formula; symmetry; system; theory; remark; result; expt.
zirconium diiodide (ZrI2); -; V_I^0 (site 2 of 2) in a sheet, 36-atom cell; sX-LDA; doubtful; "calculated widest band gap in the vicinity of the Fermi level 0.307 eV; calculated HOMO-LUMO gap 0.307 eV"; -
WMoS3Te; R3m, no. 160; V_S^0 (site 3 of 3), 24-atom cell; HSE06 hybrid DFT; -; "calculated widest band gap in the vicinity of the Fermi level 0.416 eV; calculated HOMO-LUMO gap 0.416 eV; net spin magnetic moment per cell 0.000 μ_B; max. atomic spin moment ms 0.000 μ_B"; -
AgGa2S3I; Cm; P substituting for S (next to 2 Ag and 2 Ga), 1 in 15; HISS; -; "calculated widest band gap in the vicinity of the Fermi level 1.436 eV; calculated HOMO-LUMO gap 1.436 eV; net spin magnetic moment per cell 1 μ_B; max. atomic spin moment ms 0.397 μ_B"; -
wolframite-type scandium niobate; P2/c, no. 13; Er_Nb, 1 in 4; HSE06 hybrid DFT; doubtful; calculated widest band gap in the vicinity of the Fermi level 3.422 eV; undoped ScNbO4 (monoclinic wolframite-type, P2/c): band gap = 4.8 eV (powder, UV-vis diffuse reflectance)
orthorhombic Cu3AsS4; -; Bi_As, 1 in 4; HSE06 hybrid DFT; -; "calculated widest band gap in the vicinity of the Fermi level 1.076 eV; calculated HOMO-LUMO gap 0.115 eV"; undoped Cu3AsS4 (Pmn21): band gap = 1.24 eV
KZn2BO3Br2; R32, no. 155; -; HSE06 hybrid DFT; -; "calculated widest band gap in the vicinity of the Fermi level 5.347 eV; calculated HOMO-LUMO gap 5.347 eV"; optical gap = 5.93 eV (UV absorption)
ZnTe; P6422; -; r²SCAN+rVV10; -; "calculated widest band gap in the vicinity of the Fermi level 1.066 eV; calculated HOMO-LUMO gap 1.066 eV"; ZnTe (F-43m): band gap = 2.28 eV (298 K)
MnBiSe2I; C2/m, no. 12; Sb_Bi, 1 in 6; TPSSh; not the ground state; "calculated widest band gap in the vicinity of the Fermi level 1.737 eV; calculated HOMO-LUMO gap 1.737 eV; net spin magnetic moment per cell 30 μ_B; max. atomic spin moment ms 4.513 μ_B"; -
BaLaCuS2Se; Cmcm, no. 63; -; HSE06 hybrid DFT; -; "calculated widest band gap in the vicinity of the Fermi level 2.157 eV; calculated HOMO-LUMO gap 2.157 eV"; -
Ga4Al4PAs7; R3, no. 146; -; GW (G₀W₀@HSE06); -; "calculated widest band gap in the vicinity of the Fermi level 0.464 eV; calculated HOMO-LUMO gap 0.464 eV"; -
Cd4SSeTe2; Amm2, no. 38; Te_S^0, 32-atom cell; DD-r²SCANH; -; "calculated widest band gap in the vicinity of the Fermi level 1.718 eV; calculated HOMO-LUMO gap 1.718 eV"; -
RbAg3CdC6N6; P312; neutral N vacancy, 34-atom cell; DFT (PBEsol); -; "calculated widest band gap in the vicinity of the Fermi level 0.864 eV; calculated HOMO-LUMO gap 0.384 eV"; -
BeZn6S4Te3; Cm, no. 8; Cu_Zn (site 3 of 6), 1 in 12; HSE06 hybrid DFT; -; "calculated widest band gap in the vicinity of the Fermi level 1.622 eV; calculated HOMO-LUMO gap 0.000 eV"; -
HAlSO5; C2/c, no. 15; Pb_Al, 1 in 4; HSE06 hybrid DFT; -; "calculated widest band gap in the vicinity of the Fermi level 4.416 eV; calculated HOMO-LUMO gap 1.343 eV; net spin magnetic moment per cell 1 μ_B; max. atomic spin moment ms 0.237 μ_B"; -
YGaI4; C2/m, no. 12; Y_Ga^0, 36-atom cell; HSE06 hybrid DFT; doubtful; "calculated widest band gap in the vicinity of the Fermi level 1.790 eV; net spin magnetic moment per cell 2 μ_B; max. atomic spin moment ms 0.381 μ_B"; -
CdZn2STe2; I-4m2, no. 119; Cd_Zn^0, 30-atom cell; evGW@r²SCAN; -; "calculated widest band gap in the vicinity of the Fermi level 1.840 eV; calculated HOMO-LUMO gap 1.840 eV"; -
K3B6O10Br; R3m, no. 160; Sr_K, 1 in 6; TASK; -; "calculated widest band gap in the vicinity of the Fermi level 4.638 eV; calculated HOMO-LUMO gap 3.230 eV"; -
Mg2Cd4S5Se; Cm, no. 8; Mn_Cd (site 2 of 4), 1 in 12; HSE06 hybrid DFT; -; "calculated widest band gap in the vicinity of the Fermi level 2.624 eV; calculated HOMO-LUMO gap 2.624 eV; net spin magnetic moment per cell 5 μ_B; max. atomic spin moment ms 4.484 μ_B"; -
Ag4TeO4S; P213; Ti substituting for Ag (6-fold site), 1 in 16; CAM-B3LYP; doubtful; "calculated widest band gap in the vicinity of the Fermi level 3.534 eV; calculated HOMO-LUMO gap 3.534 eV"; -
Mg2ScBiO6; R3; -; HSE06 hybrid DFT; -; "calculated widest band gap in the vicinity of the Fermi level 3.558 eV; calculated HOMO-LUMO gap 3.558 eV"; -
AgZn2AlO4; I-42m, no. 121; Cl_O, 1 in 20; DFT (PBEsol); -; "calculated widest band gap in the vicinity of the Fermi level 0.244 eV; calculated HOMO-LUMO gap 0.000 eV"; -
scandium(III) sulfide (Sc2S3); P-1, no. 2; Br_S (site 2 of 6), 1 in 24; r2SCAN meta-GGA; -; "calculated widest band gap in the vicinity of the Fermi level 1.722 eV; calculated HOMO-LUMO gap 0.000 eV"; undoped Sc2S3 (Fddd): band gap = 2.8 eV
NbVO5; Pmn21; Mo substituting for Nb, 25% Mo; r²SCAN+rVV10; doubtful; calculated widest band gap in the vicinity of the Fermi level 1.537 eV; -
α-PbO2-type SnO2; Pbcn; -; HISS; -; "calculated widest band gap in the vicinity of the Fermi level 4.371 eV; calculated HOMO-LUMO gap 4.371 eV"; SnO2 (Pbcn): band gap = 3.74 eV (film, optical transmission)